Simulation summary

Formula  Symmetry  System  experiment  Method  Remark  Result
ordered PbS$_{0.75}$Te$_{0.25}$  P1, no. 1  -  -  PET-OMAD-S (machine-learned potential)  -  cell volume per atom 27.5 A^3/atom
ordered Ga$_{0.8}$Al$_{0.2}$Sb$_{0.2}$As$_{0.8}$  R3m, no. 160  -  -  GFN1-xTB (tight binding)  without LO-TO splitting  highest Γ-point phonon frequency 323 cm^-1
ordered K$_{0.5}$Na$_{0.5}$ZnF$_3$  Fm$\bar{3}$m, no. 225  -  -  GGA-PBE  -  calculated energy band gap 3.43 eV
Fe2Ni3  P-3m1  -3% biaxial strain in the (0001) plane  -  PET-OMat-S (machine-learned potential)  -  cell volume per atom 10.3 A^3/atom
rock-salt neodymium monoselenide  -  -  ordered moment = 1.57 μB (cubic, for Nd, 4.2 K)  r²SCAN  -  mean density of states in a window of roughly ±0.2 eV centred on E$_F$ 1.484 states/eV per atom; avg. Fermi velocity v$_F$ 1.855 10⁵ m/s; spin polarization P close to the Fermi level 79.86 %; highest spin magnetic moment among all atomic sites 3.380 Bohr magnetons
NaMgAs  P4/nmm  -  -  HSE06@PBE  -  calculated energy band gap 1.74 eV
Nb$_3$MoO$_6$ (niobium molybdenum oxide)  R3, no. 146  (0001) biaxial strain, ε = +0.5%  -  CHGNet 0.3.0 (machine-learned potential)  -  cell volume per atom 12.1 A^3/atom
TaAsCl  -  sheet, +3.2% uniaxial strain along a shortest lattice vector  -  PET-MAD-S 1.6 (machine-learned potential)  without LO-TO splitting  highest Γ-point phonon frequency 296 cm^-1
ordered Zr$_{0.25}$Ti$_{0.75}$Re$_2$  P3m1, no. 156  -  -  r²SCAN  -  calculated energy band gap 0.00 eV
ordered Nb$_{0.5}$Ta$_{0.5}$W  P2/m, no. 10  -  -  MS2  -  mean density of states in a window of roughly ±0.2 eV centred on E$_F$ 0.713 states/eV per atom; avg. Fermi velocity v$_F$ 5.632 10⁵ m/s
Al$_2$As$_2$GaP  I$\bar{4}$m2, no. 119  -  -  PBE+D3(BJ)  without LO-TO splitting  highest Γ-point phonon frequency 420 cm^-1
germanium carbide (GeC)  P6$_3$/mmc, no. 194  NiAs-type before relaxation  -  PBEsol+D3(BJ)  -  mean density of states in a window of roughly ±0.2 eV centred on E$_F$ 0.252 states/eV per atom; avg. Fermi velocity v$_F$ 6.815 10⁵ m/s; relative total energy (P63/mmc phase taken as zero) 248.7 meV per atom
W-Ag-Ni compound W$_2$AgNi  Pmmm, no. 47  -  -  GGA-PBE  -  formation energy 0.47 eV atom⁻¹
AsSbSe$_3$  -  2D slab  -  GGA-PBEsol  without LO-TO splitting  highest Γ-point phonon frequency 234 cm^-1
tantalum(IV) telluride (TaTe$_2$)  R$\bar{3}$m, no. 166  -3% axial strain in the [11$\bar{2}$0] direction  -  LDA  -  minimum optical phonon frequency ω$_{min}$ at the Γ point (imaginary modes negative) 111.2 cm^-1
V-Pt-Pd compound V$_6$PtPd  Pm$\bar{3}$, no. 200  (001) biaxial strain, ε = -1.5%  -  GGA-PBEsol  -  mean density of states in a window of roughly ±0.2 eV centred on E$_F$ 1.358 states/eV per atom; E$_{strained}$ − E$_{unstrained}$ 8.841 meV per atom; average in-plane stress (σ$_{xx}$ + σ$_{yy}$)/2 (tensile > 0) -7.193 GPa
Sr2TiRuO6  I4/m  -1.2% biaxial strain in the (100) plane  -  MACE-MPA-0 (machine-learned potential)  -  cell volume per atom 12.3 A^3/atom
Ni$_3$Fe$_2$S$_2$ (nickel iron sulfide)  R$\bar{3}$m, no. 166  -  -  GGA-PBEsol  -  mean density of states in a window of roughly ±0.2 eV centred on E$_F$ 1.084 states/eV per atom; spin polarization P close to the Fermi level -66.88 %; highest spin magnetic moment among all atomic sites 3.174 Bohr magnetons
diamond cubic Si  Fd-3m  -  volume = 20.02 Å³/atom (diffraction)  rSCAN  -  cell volume per atom 20.1 A^3/atom
Cs2PNO6  Pm  -  -  GGA-PBEsol  -  minimum first-shell coordination distance d$_{min}$ of Cs 2.993 Å; longest center-to-vertex distance in the Cs coordination polyhedron 3.663 Å
As$_2$Ga$_3$P  I$\bar{4}$m2, no. 119  lattice fixed to that of Al$_3$PAs$_2$  -  GGA-PBE  -  minimum optical phonon frequency ω$_{min}$ at the Γ point (imaginary modes negative) 72.59 cm^-1
CMo$_2$N$_3$Ru$_2$  P3m1, no. 156  -  -  LDA  doubtful: it includes the strain energy of another functional's geometry  formation energy -0.16 eV atom⁻¹
VPtSi (vanadium platinum silicide)  F$\bar{4}$3m, no. 216  -  -  GGA-PBEsol  -  mass density 9.480 g/cc; mean distance to the closest neighbouring atom 2.498 Å; a-axis length 5.769 Å; ⟨d$_{NN}$⟩ (V site, 4-fold coordination) 2.498 Å
ordered PtPdGe$_{0.5}$Si$_{1.5}$  Pm, no. 6  -  -  GGA-PBEsol  -  formation energy -0.63 eV atom⁻¹
CHf$_4$NSn$_2$  P$\bar{3}$m1, no. 164  -  -  GGA-PBEsol  -  mean density of states in a window of roughly ±0.2 eV centred on E$_F$ 0.352 states/eV per atom
BaPbSn$_2$O$_6$ (barium lead tin oxide)  I4mm, no. 107  -  -  GGA-PBEsol  -  mass density 8.051 g/cc; mean distance to the closest neighbouring atom 2.181 Å; a-axis length 5.823 Å; c 8.249 Å; ⟨d$_{NN}$⟩ (Sn site, 5-fold coordination) 2.058 Å
zirconium chloride (ZrCl$_4$)  P2/c, no. 13  +2.4% axial strain in the [100] direction  -  PBE+D3(BJ)  -  static k value 6.0
TaW$_3$Si$_8$ (tantalum tungsten silicide)  I4/mmm, no. 139  +3% axial strain in the [001] direction  -  GGA-PBE  -  a-axis length 4.558 Å; c 16.38 Å; mass density 9.341 g/cc; mean distance to the closest neighbouring atom 2.653 Å; minimum first-shell coordination distance d$_{min}$ of Ta 2.659 Å; longest center-to-vertex distance in the Ta coordination polyhedron 2.744 Å
WMoSi4  P2  +1% biaxial strain in the (001) plane  -  GGA-PBEsol  -  longest center-to-vertex distance in the Si coordination polyhedron 2.689 Å; out-of-plane strain normal to (001) -0.470 %
ordered Hf$_{0.2}$Zr$_{0.4}$Ti$_{0.4}$N  I4/mmm, no. 139  -  -  GGA-PBE  -  mean density of states in a window of roughly ±0.2 eV centred on E$_F$ 0.414 states/eV per atom
perovskite MgGeO3  Pnma  -  -  GGA-PBEsol  -  elastic-constant Debye temperature T$_D$ 747.1 K
ScCdInC$_2$ (scandium cadmium indium carbide)  P$\bar{4}$m2, no. 115  -  -  GGA-PBEsol  -  cell volume per atom 17.1 A^3/atom